Calculated properties

Ti3BN in Pmn21; r²SCAN; E_f -1.22 eV per atom
tetragonal Ga2MgSiAs4 in I-42m, No. 121; HSE06; E_f -0.41 eV per atom
monoclinic InBiO4 in P2/c, No. 13; r2SCAN+rVV10; magnetic moment 0.00 μB per atom
monoclinic Sr3P2H4 in C2/m, No. 12; r2SCAN+rVV10; E_f -0.78 eV per atom
tetragonal SnSr4NaSe2S2 in P-42m, No. 111; r²SCAN; atomic volume 29.4 Å^3/atom
(0001) trigonal RuCo9Fe2 surface in P-3m1, No. 164; r²SCAN; γ_surf 2.46 J/m^2
trigonal Ti9Hf6KRbC12O6 in P-31m, No. 162; r²SCAN; theoretical density 7.22 g/cm3; E_hull (compound itself excluded from the hull) 37 meV per atom; E_coh 7.08 eV per atom; electronic density of states at the Fermi level N(EF) 0.09 per eV per atom
tetragonal Al5Co4Li3 in P4/mmm, No. 123; r²SCAN; theoretical density 4.06 g/cm3; E_hull (compound itself excluded from the hull) 30 meV per atom; E_coh 3.84 eV per atom; electronic density of states at the Fermi level N(EF) 0.34 per eV per atom
orthorhombic NiMnSi; r²SCAN; magnetic moment 1.02 μB per atom [expt.: saturation moment per atom 0.773 μB (300 K, at 20 kOe)]
Bi5HgO5(NO3)4F3 in P1; optB86b-vdW; magnetic moment 0.00 μB per atom
orthorhombic ReUB4 in Pbam, No. 55; r²SCAN; elongation of the equilibrium crystal shape 1.01; ECS flatness 1.02; fractional area of the dominant set of symmetry-equivalent faces on the Wulff polyhedron 36 %; average surface energy of the equilibrium crystal shape 2.62 J/m^2; ΔEf (5 nm particle) -0.363 eV per atom; ECS sphericity 0.95
orthorhombic NbAlCl8 in Cmcm, No. 63; r2SCAN+rVV10; atomic volume 26.6 Å^3/atom
Si3Te4 in R-3m; r2SCAN+rVV10; energy barrier for interlayer sliding 2.46 meV Å⁻²; sliding energy barrier (higher value if there are two interlayer gaps) 2.46 meV Å⁻²
monoclinic barium disulfide (BaS2) in C2/c, No. 15; r²SCAN; bulk modulus 38 GPa
AlTi2TaN4 in P63/mmc; PBEsol; bulk modulus 300 GPa
orthorhombic MoZr3Si4O16 in Pmm2, No. 25; HSE06; theoretical E_gap 2.05 eV
orthorhombic TiTh2La2N5 in Immm, No. 71; PBEsol; theoretical density 8.89 g/cm3; E_hull (compound itself excluded from the hull) 88 meV per atom; electronic density of states at the Fermi level N(EF) 0.21 per eV per atom
Mg2CdZn2S5 in C2; HSE06; valence-band Nv*K* at the HSE06 level 2.0; smallest principal hole effective mass (HSE06) 1.21 m_e; HSE06-calculated hole mass mh along the highest-mass direction 1.27 m_e; smallest HSE06 direct gap between the top two valence bands near the band edge 0.01 eV; assured hole Fermi surface complexity factor (HSE06) 2.0; assured HSE06 hole DOS effective mass 1.98 m_e
KScSeS in R3m; HSE06+D3; theoretical E_gap 2.31 eV
Li2CaGeO4 in I-42m; r²SCAN; theoretical density 3.66 g/cm3; E_hull (compound itself excluded from the hull) -15 meV per atom; E_coh 5.01 eV per atom
monoclinic VHgAgO4 in P21/c, No. 14; r²SCAN; rigidity modulus 14 GPa; E 40 GPa
rhombohedral Mg45ScNd12 in R3m, No. 160, compare: mixture; BEEF-vdW; BEEF-vdW formation energy -0.073 eV per atom; σ(ΔEf) over the BEEF-vdW ensemble 0.027 eV per atom; ensemble spread of the energy of decomposition into competing phases 15 meV per atom; ensemble probability of stability against decomposition into its competing phases 2 %
(01-12) rhombohedral AgBa3SbO6 surface in R-3c, No. 167; r²SCAN (remark: may be polar); γ_surf 0.99 J/m^2
ZrSi7 in Cmcm; r²SCAN; atomic volume 19.5 Å^3/atom
hexagonal Al5O8 in P63mc, No. 186; r²SCAN; theoretical density 3.67 g/cm3; E_hull (compound itself excluded from the hull) 111 meV per atom; E_coh 6.20 eV per atom; electronic density of states at the Fermi level N(EF) 0.34 per eV per atom
(100) tetragonal TiZrSr2N4 surface in P4/nmm, No. 129; r²SCAN; γ_surf 1.18 J/m^2
orthorhombic Pd3Cs2Se4 in Fmmm, No. 69; HSE06; theoretical E_gap 1.83 eV
tetragonal lithium indium oxide; HSE06; theoretical minimum direct band gap 4.10 eV; theoretical electronic band gap Eg with SOC included 3.39 eV [expt.: band gap 4.0 eV (tetragonal, powder, UV-vis diffuse reflectance)]
orthorhombic dimanganese phosphide (Mn2P) in Pnma, No. 62; r²SCAN (remark: the magnetic order is undecided); maximum magnetic moment on an individual atom 3.14 μB; net magnetization 1.65 T; absolute DOS spin polarization at EF 45 %; ferromagnetic stabilization energy relative to the lowest competing magnetic order 4 meV per magnetic atom [expt.: Mn2P (hexagonal, P-62m): ordered moment 0.02 μB (for Mn, 4.2 K, Mn I site)]
orthorhombic BeZnSe2 in Pna21, No. 33; r2SCAN+rVV10; bulk modulus 74 GPa
(0001) hexagonal ZnOs3Sm2 surface in P63/mmc, No. 194; RPBE (remark: on (0001), next to Os and Sm); DFT-RPBE energy of side-by-side N2 dissociation products -1.49 eV
monoclinic Hg2OCl in P2/c, No. 13; r2SCAN+rVV10; magnetic moment 0.00 μB per atom